Calculated properties

## lithium gallate (LiGaO$_{2}$) [No. 123], (110) surface, film thickness 4.2 Å
HSE06@PBE results
calculated direct gap E$_{g}$,dir: 3.041 eV
experimental value: bulk LiGaO2 (Pna21): band gap = 5.2 eV

## Si$_{2}$CGe [No. 31]
MACE-MPA-0 (machine-learned potential) results
mean atomic volume: 14.7 Å³/atom

## (010)-oriented ordered Sn$_{0.5}$Ge$_{0.5}$Te surface [No. 8], film thickness 4.3 Å
PBEsol results
surface energy γ: 0.27 J m⁻²

## HfSiO4 [I41/amd], (110) surface, 11.6 Å film
HSE06@PBE results
IP: 9.19 eV

## H$_{4}$NF Ih, $\mathrm{C_{N}}$ defect, sublattice concentration 1/6
LDA results
lattice constant a: 4.491 angstrom
c: 6.937 angstrom
average of the 4 shortest interatomic distances from the doping site: 1.208 angstrom
per-atom volume change ΔV/V$_{0}$: 5.476 %

## NiPS$_{4}$ [No. 12], two-dimensional crystal, 2L
LDA results
remark: doubtful
workfunction: 5.31 eV

## SnSi$_{2}$CGe$_{2}$ [No. 156], $\mathrm{P_{Ge}}$ defect (3-fold site), (0001) biaxial strain ε$_{∥}$ = -2% (ordered-cell indexing), 1 of 8 sublattice sites
PBEsol results
lattice constant a: 3.716 angstrom
c: 9.365 angstrom
average of the 3 shortest interatomic distances from the doping site: 2.292 angstrom
per-atom volume change ΔV/V$_{0}$: -0.416 %

## MgZnO2 [P3m1]
PBE results
calculated energy gap: 1.81 eV
experimental value: Mg0.5Zn0.5O (alloy): band gap = 4.5 eV (film)

## In$_{2}$Sn, slab cut parallel to the (001) plane, film thickness ca. 7 Å, Miller indices {110} in the underlying tetragonal lattice, Ga substitution at the outermost In positions
PBEsol results
average nearest-neighbour interatomic distance: 3.037 angstrom
thickness d from the bottommost to the topmost atom: 4.234 angstrom
separation between a replacement atom and the closest atom in the rest of the thin film: 3.037 angstrom

## CdSnPBi [No. 160], $\mathrm{In_{Sn}}$ defect, sublattice concentration 1/7
r²SCAN results
density of states N(E) averaged over approximately E$_{F}$ ± 0.4 eV: 0.141 states/eV per atom

## AuScO$_{2}$ [No. 194]
PBEsol results
mean atomic volume: 13.6 Å³/atom

## ordered In$_{0.8}$Ga$_{0.2}$P$_{0.4}$As$_{0.6}$ [No. 44]
PBE+D3(BJ) results
E$_{mix}$ (ref. Ga$_{5}$P$_{2}$As$_{3}$ and In$_{5}$P$_{2}$As$_{3}$, both Imm2): 6.879 meV/atom

## ordered AlTe$_{0.5}$Se$_{0.5}$ [No. 160], two-dimensional crystal, 1-layer slab
HSE06@PBE results
remark: doubtful
CBM depth below vacuum: 3.36 eV

## SnPtS$_{2}$Se$_{2}$ [No. 6], two-dimensional crystal, 2L
r2SCAN+rVV10 results
cleaving energy: 0.34 J m⁻²

## BiInSb2Te6 [Cm]
PBE+D3(BJ) results
E$_{form}$: -0.18 eV atom⁻¹

## HfSnO$_{4}$ [No. 65], $\mathrm{V_{O}}^{0}$ defect (next to 1 Hf and 2 Sn), 24-atom supercell at +3% (001) epitaxial strain, {001} in tetragonal indexing
PBEsol results
average outward displacement of the defect's nearest neighbors: -0.024 angstrom
largest displacement of a host atom: 0.158 angstrom

## (110)-oriented Heusler Ni$_{2}$MnSn surface, film thickness 8.6 Å
PBE results
remark: doubtful: differences from other cells or methods may come from unequal k-meshes, smearings or other settings
highest spin magnetic moment among all atomic sites: 3.774 μB

## 1T-titanium ditelluride [No. 164], two-dimensional crystal, 3L
vdW-DF-cx results
calculated energy gap: 0.00 eV
experimental value: bulk TiTe2 (P-3m1): band gap = 0 eV (metallic, no gap)

## silver indium telluride (AgInTe$_{2}$) [No. 166], (11$\bar{2}$0) surface, film thickness 4.2 Å
optB88-vdW results
remark: doubtful: it includes the strain energy of another functional's geometry
surface energy γ: 0.32 J m⁻²

## GeCSn$_{14}$ [No. 216]
LDA results
density of states N(E) averaged over approximately E$_{F}$ ± 0.4 eV: 0.254 states/eV per atom

## (10$\bar{1}$0)-oriented PdNi$_{2}$ surface [No. 164], film thickness 9.1 Å
PBE results
remark: doubtful
surface energy γ: 1.72 J m⁻²

## (001)-oriented MnP-type PdSn surface, film thickness 12.6 Å
rev-vdW-DF2 results
density of states N(E) averaged over approximately E$_{F}$ ± 0.2 eV: 0.491 states/eV per atom

## 3R-niobium disulfide, two-dimensional crystal, 1-layer slab
PBE results
remark: doubtful: it includes the strain energy of another functional's geometry
E$_{form}$: -1.12 eV atom⁻¹

## ordered Sc$_{0.5}$Ga$_{0.5}$N [No. 74], $\mathrm{V_{N}}^{0}$ defect (next to 3 Ga and 3 Sc), 32-atom simulation cell
mBJ results
calculated widest band gap in the vicinity of the Fermi level: 0.565 eV
calculated E$_{gap}$ (HOMO-LUMO): 0.000 eV